tetragonal Pb2ZrHfO6 (I4/m)
functional: DFT-PBEsol
density ρ: 9.397 g/cm^3
mean nearest-neighbour (NN) spacing: 2.184 Å
unit cell dimension a: 5.757 Å
lattice parameter c: 8.318 Å
mean bond length at the Pb site for 8-fold coordination: 2.753 Å

zircon lutetium vanadate
functional: DFT-PBEsol
density ρ: 6.351 g/cm^3
mean nearest-neighbour (NN) spacing: 1.794 Å
unit cell dimension a: 7.006 Å
lattice parameter c: 6.176 Å
mean bond length at the V site for 4-fold coordination: 1.706 Å
measured: density = 6.23 g/cm³ (zircon type), a = 7.027, c = 6.231 Å (295 K, powder XRD)

cubic Si4Ge3C (P-43m)
functional: DFT-PBEsol
density ρ: 3.963 g/cm^3
mean nearest-neighbour (NN) spacing: 2.143 Å
unit cell dimension a: 5.234 Å
mean bond length at the Ge site for 4-fold coordination: 2.364 Å
mean bond length at the C site for 4-fold coordination: 2.010 Å

Co2NiCl5Br (Cm)
functional: rev-vdW-DF2
density ρ: 3.909 g/cm^3
mean nearest-neighbour (NN) spacing: 2.407 Å
unit cell dimension a: 15.32 Å
unit-cell parameter b: 3.504 Å
lattice parameter c: 7.078 Å
conventional-cell β: 104.2 deg

tetragonal ordered CdS0.8Te0.2 (I-4m2)
functional: DFT-PBEsol
density ρ: 5.143 g/cm^3
mean nearest-neighbour (NN) spacing: 2.559 Å
unit cell dimension a: 4.226 Å
lattice parameter c: 29.57 Å
mean bond length at the Cd site for 4-fold coordination: 2.582 Å

BaSrCa2Ti4O12 (I4/mmm)
functional: DFT-PBE
density ρ: 4.705 g/cm^3
mean nearest-neighbour (NN) spacing: 2.108 Å
unit cell dimension a: 5.562 Å
lattice parameter c: 15.71 Å
mean bond length at the Ba site for 12-fold coordination: 2.825 Å
mean bond length at the Sr site for 12-fold coordination: 2.805 Å

triclinic Si3GeC2O2S2 (P1)
functional: DFT-PBE
density ρ: 2.748 g/cm^3
mean nearest-neighbour (NN) spacing: 1.813 Å
unit cell dimension a: 5.585 Å
unit-cell parameter b: 5.684 Å
lattice parameter c: 5.729 Å
mean bond length at the Ge site for 2-fold coordination: 1.866 Å

GaAlSbAs (Cm)
functional: DFT-PBE
density ρ: 4.562 g/cm^3
mean nearest-neighbour (NN) spacing: 2.543 Å
unit cell dimension a: 13.99 Å
unit-cell parameter b: 4.235 Å
lattice parameter c: 7.324 Å
conventional-cell β: 100.1 deg